Calculated properties

Formula	Space group	System	observed	Functional	Remark	Result
Al4P3As	Amm2	-3.6% biaxial strain in the (001) plane	-	PBE	-	cell volume per atom 21 Å³/atom
tetragonal Ti2NbN3	I4/mmm	+0.75% biaxial strain in the (001) plane	-	r2SCAN	-	DOS within ~0.2 eV of EF 0.435 states/eV per atom; strain energy Es 2.219 meV/atom; average of the two in-plane principal stresses (tension taken as positive) 5.046 GPa
orthorhombic Co3Ni2Cu3Al8	Pmm2	at 20 GPa	-	LDA	doubtful: the smearing may have much effect on the result	maximum local spin moment 0.000 Bohr magnetons
trigonal tellurium	-	-	shear modulus 16.7 GPa (A8), Young's modulus 41 GPa, C11 32.8 GPa (trigonal, adiabatic), C12 8.6 GPa (trigonal, single crystal, constant electric field), C13 25 GPa (single crystal, 295 K, sound velocity), C33 72.2 GPa (single crystal, 295 K, sound velocity)	LDA	doubtful	shear modulus (VRH average) 25.70 GPa; Young's modulus E in the Hill approximation 63.86 GPa; C11 61.08 GPa; C12 15.51 GPa; C13 37.82 GPa; C33 95.11 GPa
Sn2SeTe	R-3m	+1.5% uniaxial strain along [1-100]	-	PET-OMat-S (machine-learned potential)	-	cell volume per atom 30 Å³/atom
ZnSiO3	C2/m	-1.5% uniaxial strain along [010]	-	HSE06@PBE	-	calculated minimum vertical band gap 4.793 eV
trigonal Mo3TaS6Se2	P3m1	-3% biaxial strain in the (0001) plane	-	PBE+D3(BJ)	-	cell volume per atom 17 Å³/atom
tetragonal thorium diarsenide	-	-	-	r2SCAN+SOC	-	DOS within ~0.2 eV of EF 0.330 states/eV per atom
SrZrPd2Bi2	R3m	+1% uniaxial strain along [1-100]	-	PBEsol	-	cell volume per atom 25 Å³/atom
orthorhombic CSi2	Imma	-	-	PET-OMAD-S (machine-learned potential)	-	formation energy 0.4 eV atom⁻¹
Na3SbS4	I-43m	-	-	AM05	-	directionally averaged hole effective mass (harmonic mean) 0.941 m₀
rhombohedral Co3NiSn4	R3	-	-	PBEsol	doubtful: it includes the strain energy of another functional's geometry	formation energy 0.0 eV atom⁻¹
tetragonal MnFeCo3Ni3	P4mm	-	-	WC	-	net magnetic moment μ 1.3 μB/atom
rutile vanadium(IV) oxide	-	-	VO2 (monoclinic M1, P21/c): bulk modulus 194 GPa (single crystal, 300 K, single-crystal XRD equation of state)	r2SCAN	-	B0 245 GPa
monoclinic TiPtSe4	P2/m	-	-	LDA	doubtful	DOS within ~0.2 eV of EF 0.299 states/eV per atom
cubic Li2TaNbO6	Fm-3m	-	-	WC	doubtful: it includes the strain energy of another functional's geometry	formation energy -2.5 eV atom⁻¹